DFT results

formula  space group  system  functional  remark  formation enthalpy [eV atom⁻¹]  observed
MoSe$_{0.229}$S$_{1.771}$  R3m, rhombohedral  random solid solution  r2SCAN+rVV10  -  -0.96  -
manganese niobium oxide Mn$_{3}$Nb$_{6}$O$_{11}$  P$\bar{3}$m1, trigonal  -  r2SCAN+U  -  -2.46  -
CoGa$_{0.767}$Al$_{0.233}$  Pm$\bar{3}$m, cubic  random solid solution  r2SCAN  -  -0.27  -
copper zinc tin sulfide Cu$_{2}$ZnSnS$_{4}$  I$\bar{4}$2m, tetragonal  -  r2SCAN  -  -0.57  Cu2ZnSnS4 (I-4): formation enthalpy -468 kJ/mol (at 298 K, by reaction calorimetry from simple sulphides)
NiIrF6  P-31c  -  r2SCAN  -  -1.89  -
beta1-NiZn  -  -  r2SCAN  -  -0.25  -
In0.933Sc0.067N  P63mc  random alloy  r2SCAN  -  -0.22  -
tantalum palladium selenide Ta$_{2}$PdSe$_{5}$  Cmcm, orthorhombic  -  r2SCAN+rVV10  -  -0.79  -
Ag0.633Cu0.367GaO2  R-3m  random alloy  r2SCAN  -  -1.44  -
NiFe5O8  R-3m  -  r2SCAN  -  -1.61  -
intermetallic Mn$_{3}$Pt  P$\bar{4}$m2, tetragonal  -  r2SCAN  -  -0.47  -
Ag$_{1.5}$Ni$_{1.5}$Pt  Pm$\bar{3}$m, cubic  random solid solution  r2SCAN  -  0.10  -
κ-Ga$_{2}$O$_{3}$  -  -  r2SCAN  -  -2.07  Ga2O3 (C2/m): formation enthalpy -1080 kJ/mol (298 K)
Ni$_{0.062}$Sr$_{0.938}$O  Fm$\bar{3}$m, cubic  random solid solution  r2SCAN  -  -2.82  -
Sn$_{2}$(BF$_{4}$)F$_{3}$  Pnma, orthorhombic  -  r2SCAN+rVV10  -  -2.73  -
Mg$_{0.114}$Hg$_{0.886}$Te  F$\bar{4}$3m, cubic  random solid solution  r2SCAN+rVV10  -  -0.26  -
Ag$_{0.75}$Cu$_{0.25}$CrSe$_{2}$  R3m, rhombohedral  random solid solution  r2SCAN  -  -0.57  -
MnGa$_{0.25}$Ir$_{0.75}$  P4/mmm, tetragonal  random solid solution  r2SCAN  -  -0.46  -
PtSe$_{2}$F  P$\bar{1}$, triclinic  -  r2SCAN+rVV10  -  -0.76  -
LiSr2ReN4  P21/m  -  r2SCAN  -  -1.02  -
Mn$_{2}$Br$_{3}$Cl  C2/m, monoclinic  -  r2SCAN+U+rVV10  -  -1.35  -
Nb$_{0.75}$Mo$_{0.25}$Se$_{2}$  P6$_{3}$/mmc, hexagonal  random solid solution  r2SCAN+rVV10  -  -0.93  -
BaLaMn2O6  P4/mmm  -  r2SCAN  -  -2.82  -
Sr$_{0.75}$Ca$_{0.25}$SiO$_{3}$  P$\bar{1}$, triclinic  random solid solution  r2SCAN  -  -3.25  -
Cr$_{0.25}$Co$_{0.75}$Si  P2$_{1}$3, cubic  random solid solution  r2SCAN  -  -0.36  -
intermetallic BaSrAu  C2/m, monoclinic  -  r2SCAN+rVV10  -  -0.52  -
CuGaSe$_{1.792}$Te$_{0.208}$  I$\bar{4}$2d, tetragonal  random solid solution  r2SCAN+rVV10  -  -0.53  -
nickel niobium sulfide NiNb$_{4}$S$_{8}$  P6$_{3}$/mmc, hexagonal  -  r2SCAN  -  -1.20  -
RbNpBr6  C2/m  -  r2SCAN+rVV10  -  -1.50  -
CuAlS$_{0.208}$Te$_{1.792}$  I$\bar{4}$2d, tetragonal  random solid solution  r2SCAN+rVV10  -  -0.44  -
SrSn$_{0.75}$Zr$_{0.25}$O$_{3}$  I4/mcm, tetragonal  random solid solution  r2SCAN  The cell didn't keep the structure that is given, since the atoms of one kind of site moved 0.32 Å together, so its values are those of a distorted form  -2.76  -
NiSb$_{1.5}$Ta$_{0.5}$O$_{6}$  P4$_{2}$/mnm, tetragonal  random solid solution  r2SCAN+U  -  -1.91  -